DFT results

[GGA-PBEsol] Cu2ScGaO4 (P-3m1): calculated bandgap = 0.81 eV
[HSE] Sc2PCl2Br (P2/m, #10): calculated bandgap = 2.12 eV
[HSE06@PBE] AlIn2N3 (Cmcm): calculated bandgap = 1.54 eV
[LDA] Ge4SSe3 (Pm, #6), +3.6% uniaxial strain along [100]: calculated bandgap = 0.72 eV [measured: GeS0.25Se0.75 (alloy, Pnma): band gap = 1.27 eV (nanostructure, diffuse reflectance)]
[HSE] SnMoTe4, 2D sheet: calculated bandgap = 0.00 eV
[PW91] Sr2ZrTiO6 (I4/m, #87), at 8 GPa: calculated bandgap = 2.76 eV
[HSE] InCrO3 (Pna2_1, #33), spins ferromagnetic: calculated bandgap = 3.02 eV
[GGA-PBEsol] PdNiGe2 (Pmc2_1, #26), -1.5% uniaxial strain along [010]: calculated bandgap = 0.00 eV
[GW (G₀W₀@LDA)] cubic BaZrO3 (Pm-3m, #221), +2% biaxial strain in the (110) plane: calculated bandgap = 4.58 eV [measured: unstrained BaZrO3 (cubic perovskite, Pm-3m): band gap = 5.3 eV]
[GGA-PBE] Cs2NbPAs (Immm, #71): calculated bandgap = 0.00 eV
[GGA-PBE] Zr3Se2Te4 (P3m1): calculated bandgap = 0.00 eV
[GGA-PBE] GeO2 (I-4m2, #119): calculated bandgap = 3.56 eV [measured: GeO2 (rutile, P42/mnm): band gap = 4.68 eV]
[HSE06@PBE] SrI2 (Fm-3m, #225), -1.5% biaxial strain in the (001) plane: calculated bandgap = 3.93 eV
[r²SCAN] AlIn (P4/mmm, #123), +4.5% uniaxial strain along [001]: calculated bandgap = 0.00 eV
[GGA-PBEsol] SnSi3CGe3 (Cm, #8), +1.5% uniaxial strain along [010]: calculated bandgap = 0.00 eV
[GGA-PBEsol] VSiC2 (P6_3mc, #186), at 5 GPa: calculated bandgap = 0.00 eV